DFT results

| Compound | Symmetry | Case | Functional | Remark | Result | experimental value |
|---|---|---|---|---|---|---|
| Cs2MnF5 | P4/mmm | - | PBEsol+SOC | not the ground state | largest on-site spin moment 3.639 μB; maximum absolute m_orb over all atomic sites 0.032 μB | - |
| NiMn2O8 | No. 147 | 2D form, number of layers: 2 | r²SCAN+rVV10 | - | largest on-site spin moment 1.492 μB | - |
| IrNiKCl6 | No. 149 | - | r2SCAN | - | largest on-site spin moment 1.564 μB | - |
| Mn2CaAs2 | No. 164 | - | r²SCAN+rVV10 | - | largest on-site spin moment 4.158 μB | - |
| Zn2CoTi3 | No. 123 | (101) facet, slab thickness = 11.5 Å | r2SCAN | doubtful: two programs disagree under PBEsol | largest on-site spin moment 1.388 μB | - |
| MnRbI3 | No. 2 | - | BLYP | - | largest on-site spin moment 4.346 μB | - |
| CrLiRb2Br6 | No. 164 | - | vdW-DF-cx | - | largest on-site spin moment 2.911 μB | - |
| cubic BZO | No. 221 | Sc on the Ba site, 1/8 substitution | r2SCAN | - | largest on-site spin moment 0.404 μB | - |
| NiSeO3 (nickel(II) selenite) | No. 62 | (100) facet, slab thickness = 11.7 Å | HISS | not the ground state | largest on-site spin moment 1.800 μB | - |
| EuCrO4 | I41/amd | (110) surface, 7.7 Å film | HISS | - | largest on-site spin moment 5.967 μB | - |
| Mn2Ge | No. 139 | (001) facet, slab thickness = 12.3 Å | HSE06 | - | largest on-site spin moment 4.338 μB | - |
| ordered Hf0.5Ti0.5F3 | No. 225 | - | r2SCAN | - | largest on-site spin moment 1.434 μB | - |
| AuGdBaSe3 | No. 63 | - | HSE06 | - | largest on-site spin moment 6.860 μB | - |
| ordered MgMnTe1.5Se0.5 | No. 42 | - | WC | not the ground state | largest on-site spin moment 4.214 μB | - |
| Cs2PaF7 | C2/c | neutral H interstitial, 40-atom cell | PBEsol | doubtful: differences from other cells or methods may come from unequal k-meshes, smearings or other settings | largest on-site spin moment 0.647 μB | - |
| Co2CuSrF8 | No. 65 | - | PBEsol+U | - | largest on-site spin moment 2.786 μB | - |
| In2CrSbO8 | No. 65 | - | r²SCAN+rVV10 | - | largest on-site spin moment 1.077 μB | - |
| Al2BP2As | No. 119 | Ge on the B site, 1/5 substitution | LAK | - | largest on-site spin moment 0.139 μB | - |
| rhombohedral BiFeO3 | R3c | - | MS-PBEl | - | largest on-site spin moment 3.920 μB | ordered moment = 4.11 μB (rhombohedrally distorted perovskite, single crystal, for Fe) |
| Cu2InAlTe4 | I-4 | Ge substituting for In, 1 in 5 | r²SCAN+D3(BJ)-ATM | - | largest on-site spin moment 0.090 μB | - |
| WMnSr2O6 | No. 14 | - | PBEsol+U | not the ground state | largest on-site spin moment 4.517 μB | ordered moment = 4.54 μB (for Mn, 2.4 K, neutron powder diffraction) |
| BaCeI4 | C2/c | - | PBEsol | - | largest on-site spin moment 1.079 μB; density of states within about 0.4 eV of the Fermi energy 1.235 states/eV per atom; spin polarisation near the Fermi level 83.13 % | - |
| TiCsTe2 | No. 15 | - | r²SCAN+rVV10 | - | largest on-site spin moment 0.960 μB | - |
| MnBa3N3 | No. 176 | (0001) facet, slab thickness = 5.4 Å | HSE06 | - | largest on-site spin moment 0.883 μB | - |